Rb2CuCl4 (Cmce): theory against experiment

Volume. Calculations give 24.67 Å³/atom with DFT-LDA, 28.05 Å³/atom with optB88-vdW, 29.15 Å³/atom with AM05, 29.92 Å³/atom with HSE06 hybrid DFT, 33.45 Å³/atom with revPBE, 28.63 Å³/atom with MS2, 30.23 Å³/atom with DFT (PBE), 27.2 Å³/atom with DFT (PBEsol), 31.61 Å³/atom with B3LYP, 28.62 Å³/atom with r2SCAN0, 28.63 Å³/atom with LAK, 28.58 Å³/atom with r2SCAN meta-GGA, 27.79 Å³/atom with rev-vdW-DF2 and 29.83 Å³/atom with PBE0. Measurements give 28.70 Å³/atom (diffraction).